{"compound": "MoWTe4", "space_group": "P-6m2, hexagonal", "system": "+2% biaxial strain in the (0001) plane", "method": "rev-vdW-DF2", "V/N [Å³ per atom]": 26}
{"compound": "Al5InP6", "space_group": "P3m1, trigonal", "method": "GFN1-xTB (tight binding)", "V/N [Å³ per atom]": 22}
{"compound": "AuPd", "space_group": "Fd-3m, cubic", "method": "EAM (force field)", "V/N [Å³ per atom]": 16}
{"compound": "SbB4As5", "space_group": "R3m, rhombohedral", "method": "DFT-r2SCAN", "V/N [Å³ per atom]": 16}
{"compound": "Mg5Mn12Ga12", "space_group": "I-43m", "method": "DFT-PBE", "V/N [Å³ per atom]": 15}
{"compound": "SnCdO2", "space_group": "P4mm, tetragonal", "method": "r²SCAN+D3(BJ)", "V/N [Å³ per atom]": 17}
{"compound": "rock-salt scandium antimonide", "space_group": "Fm-3m, cubic", "method": "DFT-r2SCAN", "V/N [Å³ per atom]": 25, "experiment": "volume = 24.87 Å³/atom (diffraction)"}
{"compound": "cadmium telluride (CdTe)", "system": "+1.6% uniaxial strain along [001]", "method": "Stillinger-Weber (force field)", "V/N [Å³ per atom]": 35, "experiment": "unstrained CdTe (F-43m): volume = 34.01 Å³/atom (diffraction)"}
{"compound": "Pb3ZnO4", "space_group": "P4mm, tetragonal", "system": "+0.5% uniaxial strain along [100]", "method": "PBE+D3(BJ)", "V/N [Å³ per atom]": 18}
{"compound": "TaSiC2", "space_group": "P3m1", "system": "P3m1 order with 25% unlike pairs", "method": "DFT-PBEsol", "V/N [Å³ per atom]": 12}
{"compound": "Cu2Li2NCl", "space_group": "Immm, orthorhombic", "system": "+1% biaxial strain in the (010) plane", "method": "DFT-r2SCAN", "V/N [Å³ per atom]": 16}
{"compound": "skutterudite Fe4BaSb12", "method": "DFT-PBE", "V/N [Å³ per atom]": 23}
{"compound": "Hg4Te3Se", "space_group": "P-43m, cubic", "method": "revPBE+D3(BJ)", "V/N [Å³ per atom]": 34}
{"compound": "LiPrOS", "space_group": "P4/nmm, tetragonal", "method": "DFT-PBEsol", "V/N [Å³ per atom]": 16}
{"compound": "Al3B3N5Sb", "space_group": "Amm2, orthorhombic", "method": "DFT-PBE", "V/N [Å³ per atom]": 14}
{"compound": "Li2Ca", "space_group": "I4/mmm, tetragonal", "method": "AM05", "V/N [Å³ per atom]": 28, "experiment": "Li2Ca (Fd-3m): volume = 28.94 Å³/atom (diffraction)"}
{"compound": "Zn4S2SeTe", "space_group": "P1, triclinic", "system": "P1 order with 54% unlike pairs", "method": "PET-OMat-S (machine-learned potential)", "V/N [Å³ per atom]": 23}
{"compound": "Pd6Eu3Ge2", "space_group": "Im-3m, cubic", "method": "PBE+U", "V/N [Å³ per atom]": 21}
{"compound": "SnNiAg2", "space_group": "F-43m, cubic", "method": "DFT-r2SCAN", "V/N [Å³ per atom]": 17}
{"compound": "LiBiO3", "space_group": "R3c", "method": "DFT (LDA)", "V/N [Å³ per atom]": 11}
{"compound": "half-Heusler SnInLi", "space_group": "F-43m, cubic", "method": "DFT-PBEsol", "V/N [Å³ per atom]": 25, "experiment": "volume = 24.80 Å³/atom (diffraction)"}
{"compound": "FeLi2Te2", "space_group": "P-4m2, tetragonal", "method": "SevenNet-l3i5 (machine-learned potential)", "remark": "not the ground state", "V/N [Å³ per atom]": 26}
{"compound": "Ga3InN3Sb", "space_group": "P3m1, trigonal", "system": "-1% biaxial strain in the (0001) plane", "method": "rev-vdW-DF2", "V/N [Å³ per atom]": 16}
{"compound": "In3LaSi2", "space_group": "P6/mmm, hexagonal", "method": "DFT-PBEsol", "V/N [Å³ per atom]": 23}